First-principles data

PBEsol run on tetragonal Ag2Co6CuIrAl6 [I4mm, No. 107] finished: average volume per atom = 13.0 Å3/atom
SevenNet-l3i5 (machine-learned potential) run on cubic MnCo2Al [Fm-3m, No. 225] finished: average volume per atom = 11.6 Å3/atom
r2SCAN run on orthorhombic Cs2LiAgBr2Cl2 [Pmm2, No. 25] finished: average volume per atom = 32.5 Å3/atom
SevenNet-l3i5+D3(BJ) (machine-learned potential) run on monoclinic Sn3PtS8 [P2/m, No. 10] finished: average volume per atom = 21.3 Å3/atom
PBEsol run on rhombohedral K4PdAs2 [R-3m, No. 166] finished: average volume per atom = 34.7 Å3/atom
MACE-MPA-0 (machine-learned potential) run on orthorhombic BiPS [Pnma, No. 62] (remark: doubtful: it relaxed to a cell whose proportions differ from the given one's by over 8%) finished: average volume per atom = 24.6 Å3/atom
rev-vdW-DF2 run on monoclinic GeBiSbTe4 [C2/m, No. 12] finished: average volume per atom = 31.8 Å3/atom
PBEsol run on tetragonal CsRbH2Cl4 [I422, No. 97] finished: average volume per atom = 27.6 Å3/atom
HSE06 run on tetragonal CaSnSeS [I-4m2, No. 119] finished: average volume per atom = 25.4 Å3/atom
SG4 run on tetragonal aluminum(II) oxide [I4/mmm, No. 139] finished: average volume per atom = 12.8 Å3/atom
SevenNet-l3i5+D3(BJ) (machine-learned potential) run on trigonal NaLi3C2O6 [P-3m1, No. 164] finished: average volume per atom = 10.7 Å3/atom
r2SCAN run on monoclinic Sc5GeSe3S2 [Cm, No. 8] finished: average volume per atom = 21.2 Å3/atom
r2SCAN run on tetragonal KTlCl4 [I4_1/a, No. 88] finished: average volume per atom = 30.6 Å3/atom [experiment: volume 30.33 Å³/atom (diffraction)]
r2SCAN run on monoclinic TaNb2W8 [C2/m, No. 12] finished: average volume per atom = 16.4 Å3/atom
r2SCAN run on monoclinic HfTiMo2N4 [C2/m, No. 12] finished: average volume per atom = 10.4 Å3/atom
GAM run on orthorhombic Mg2Hf2Zn3Cd [Fmmm, No. 69] finished: average volume per atom = 19.1 Å3/atom
GFN1-xTB (tight binding) run on orthorhombic Al5P4Sb [Imm2, No. 44] finished: average volume per atom = 21.9 Å3/atom
vdW-DF-C09 run on orthorhombic disodium peroxide [Immm, No. 71] finished: average volume per atom = 13.3 Å3/atom [experiment: NaO (P-62m): volume 12.40 Å³/atom (diffraction)]
HSE06 run on trigonal Cd3ZnS3Te [P3m1, No. 156] finished: average volume per atom = 26.3 Å3/atom
r2SCAN run on orthorhombic Ag2SiSe3 [Cmc2_1, No. 36] finished: average volume per atom = 24.7 Å3/atom
MACE-MPA-0 (machine-learned potential) run on tetragonal CeCo2B2C [I4/mmm, No. 139] finished: average volume per atom = 10.8 Å3/atom
vdW-DF-C09 run on tetragonal MgCuAgGeO4 [I-4, No. 82] finished: average volume per atom = 12.7 Å3/atom
PET-OMat-S (machine-learned potential) run on CaNi4Sn6 [I-42m] finished: average volume per atom = 20.0 Å3/atom
MACE-MPA-0 (machine-learned potential) run on cubic CrMnCoSi [F-43m, No. 216] finished: average volume per atom = 11.2 Å3/atom
r2SCAN+D3(BJ)-ATM run on Y3Sb2Te [P-3m1] finished: average volume per atom = 29.4 Å3/atom
rVV10 run on hexagonal niobium(IV) telluride [P-6m2, No. 187] finished: average volume per atom = 27.8 Å3/atom [experiment: NbTe2 (C2/m): volume 26.20 Å³/atom (diffraction)]
HSE06 run on tetragonal PbCu2O2 [I4_1/amd, No. 141] finished: average volume per atom = 15.2 Å3/atom [experiment: PbCu2O2 (C2/c): volume 15.08 Å³/atom (diffraction)]
r2SCAN run on monoclinic Sc4SbTe2S2 [C2/m, No. 12] finished: average volume per atom = 24.4 Å3/atom
HISS run on monoclinic Au3Al3Se5S [Cm, No. 8] finished: average volume per atom = 22.1 Å3/atom
r2SCAN run on orthorhombic osmium disilicide [Cmce, No. 64] finished: average volume per atom = 14.1 Å3/atom
r2SCAN run on LiAgCuPS4 [Aem2] finished: average volume per atom = 19.4 Å3/atom
TM run on rhombohedral Mg2NiPdO6 [R3, No. 146] finished: average volume per atom = 9.9 Å3/atom